Computed values

Calculations on trigonal S4SnTi (P3m1) with HSE06+D3(BJ) yield a theoretical bandgap of 1.25 eV.
Calculations on tetragonal Au6In (P4/mmm) with SevenNet-l3i5 (machine-learned potential) yield a formation energy of -0.02 eV/atom.
Calculations on tetragonal Ba2BiF2SbZn2 (P4mm) with r2SCAN yield a cell parameter a of 4.486 Å, a cell length c of 9.806 Å, a density of 6.514 g/cm³ and a nearest-neighbor distance averaged over all atoms of 2.717 Å.
With HSE06, we obtain for orthorhombic Ag2As4Ba (Fddd) (keeping the BaAg2P4 lattice) a theoretical bandgap of 0.00 eV.
With HSE06, we obtain for trigonal ordered Rb0.5K1.5NaAs (P3m1) (under uniaxial strain of -3% in the [11-20] direction) an average transverse strain of 0.863 %.
Calculations on cubic CaCuYZn (F-43m) with HSEsol yield a N(E) within ~0.2 eV of EF of 0.517 states/eV per atom, an average Fermi velocity of 5.749 10⁵ m/s, a GH of 28.77 GPa, an E_VRH of 73.15 GPa, a C11 of 83.91 GPa and a C12 of 38.03 GPa.
With HSE06, we obtain for InScAlN3 (C2/m) a formation energy of -0.93 eV/atom.
Calculations on CS2 (Cmce) (at 3 GPa) with r²SCAN+D3(BJ) yield a V/N of 20.7 Å3/atom.
With HSE06, we obtain for Bi2As2STe5 (R3m) a theoretical Eg (direct) of 0.723 eV.
With HSE06, we obtain for tetragonal RuZr4 (I4/m) a theoretical bandgap of 0.00 eV.
Calculations on monoclinic O4S2Ti3 (C2/m) with r²SCAN+rVV10 (remark: doubtful: it includes the strain energy of another functional's geometry) yield an excess enthalpy over a mechanical mixture of P-3m1 TiS2 and P-3m1 TiO2 of 13.99 meV/atom.
Calculations on tetragonal Au4GaSc2Zn (P4/mmm) with r²SCAN+rVV10 (remark: doubtful: it includes the strain energy of another functional's geometry) yield a formation energy of -0.65 eV/atom.
With PBEsol, we obtain for IrNi2InB (P4/mmm) (remark: without LO-TO splitting) a top zone-centre optical mode of 700 cm^-1.
With r2SCAN, we obtain for 2H-aluminum monophosphide a theoretical bandgap of 2.30 eV. Measurements on AlP (F-43m) find a band gap of 2.45 eV (300 K, indirect).
With WC, we obtain for hexagonal AsRhTi (P-62m) a N(E) within ~0.2 eV of EF of 0.629 states/eV per atom.
Calculations on cubic NiTi2W (Fm-3m) with PET-OMat-S (machine-learned potential) yield a V/N of 14.7 Å3/atom.
Calculations on MnSb2 (I4/mcm) with r²SCAN+SOC yield a net magnetic moment μ of 1.15 μ_B/atom.
Calculations on monoclinic ordered Sn0.4Si0.6 (Cm) (keeping the Ge2Si3 lattice) with HSE06 yield a theoretical bandgap of 0.00 eV.
Calculations on orthorhombic InMgSc2 (Cmcm) with PBEsol (remark: without LO-TO splitting) yield a top zone-centre optical mode of 286 cm^-1.
Calculations on trigonal S4SnZr (P-3m1) (periodic 1/1 multilayer) with PET-OMat-S+D3(BJ) (machine-learned potential) yield a V/N of 22.2 Å3/atom.
With r2SCAN, we obtain for zircon-type hafnium(IV) silicate ((001) in-plane biaxial strain of +1%) (remark: without LO-TO splitting) a top zone-centre optical mode of 1013 cm^-1. When unstrained HfSiO4 (I41/amd) is measured, the highest zone-centre phonon is 1022 cm⁻¹ (powder, Raman spectroscopy).
With HSE03, we obtain for tetragonal AlCuTi2 (P4/mmm) a N(E) within ~0.2 eV of EF of 1.018 states/eV per atom and an average Fermi velocity of 3.059 10⁵ m/s.
With LDA, we obtain for ScNb3Zr2 (P-62m) (remark: doubtful: it includes the strain energy of another functional's geometry) a formation energy of 0.26 eV/atom.
Calculations on 10H-zinc(II) sulfide (-2.4% biaxial strain in (0001), no Poisson relaxation) with LDA yield a theoretical Eg (direct) of 2.224 eV. As measured, unstrained ZnS (cubic, F-43m) has a band gap of 3.67 eV (298 K).
With PBEsol, we obtain for tetragonal ordered Mg0.6Zn0.4Te (I-4m2) (under uniaxial strain of +2.25% in the [001] direction) a static εr of 9.4.
Calculations on monoclinic ordered Hf0.5Zr0.5S2 (C2/m) (under uniaxial strain of -1.5% in the [010] direction) with r²SCAN+D3(BJ) yield a d_max from S to its first coordination shell of 2.567 Å and an average transverse strain of 0.307 %.
Calculations on trigonal HfPtS6Zr (P3m1) ((0001) in-plane biaxial strain of +1.5%) with HSE06+D3(BJ) (remark: without LO-TO splitting) yield a top zone-centre optical mode of 365 cm^-1.
Calculations on Mg2CdZn3Te6 (P3m1) with DD-r²SCANH yield a theoretical Eg (direct) of 2.473 eV.
Calculations on BSe (Fmm2) with r²SCAN+rVV10 yield a formation energy of -0.20 eV/atom.
Calculations on D022 niobium trialuminide (I4/mmm) with MS-B86bl yield a theoretical bandgap of 0.00 eV. In the lab, NbAl3 (phase not stated) shows a band gap of 0 eV (metallic, no gap).
With B1WC, we obtain for tetragonal ordered Cd0.25Hg0.5Zn0.25Te (P-4m2) ((110) in-plane biaxial strain of +2%) a theoretical bandgap of 0.53 eV.
Calculations on CuInTe2 (R3m) with r2SCAN yield a N(E) within ~0.2 eV of EF of 0.094 states/eV per atom.